1. delafossite CuGaO₂: LDA mean atomic volume 10.7 Å3/atom [experimental value: volume = 11.32 Å³/atom (diffraction)]
2. hexagonal Be in P6₃/mmc, biaxially strained by -0.75% in the (101̄0) plane: PBEsol bulk resistivity at room temperature 3.4 μΩ·cm [experimental value: unstrained Be (P63/mmc): resistivity = 4 μΩ cm (298 K, conductivity)]
3. Au in Fm-3m, +2% biaxial strain in the (001) plane: PBEsol phonon-limited basal-plane resistivity at room temperature 2.448 μΩ·cm, 300 K lattice-scattering resistivity along c 2.404 μΩ·cm, electron-phonon coupling constant λ 0.169, mean free path l_e of conduction electrons at room temperature 35.77 nm [experimental value: unstrained Au (Fm-3m): resistivity = 2.35 μΩ cm (DC), electron–phonon coupling constant = 0.13 (femtosecond pump-probe reflectivity); unstrained Au (fcc, Fm-3m): resistivity = 2.2 μΩ cm (293 K)]
4. cubic InP in F4̄3m: PBE electron effective mass 0.04 m0 [experimental value: electron mass = 0.08 m_e (zincblende, 298 K)]
5. tetragonal C₂TaTi in P4/mmm: PET-OMAD-S (machine-learned potential) E_form -0.89 eV per atom
6. tetragonal GaN₂Y in P4̄m2: optB88-vdW theoretical E_g^dir 1.624 eV
7. WV2 in Fd-3m: r2SCAN Poisson's ratio (Voigt–Reuss–Hill average) 0.322, longitudinal sound velocity v_l (polycrystalline) 5.831 km/s, shear sound speed (polycrystalline) 2.991 km/s, elastic Debye temperature θ_D 413.2 K
8. rock-salt LaTe in Fm-3m, -3% biaxial strain in the (111) plane: MACE-MPA-0 (machine-learned potential) lowest zone-center optical phonon frequency (negative if imaginary) 134.8 1/cm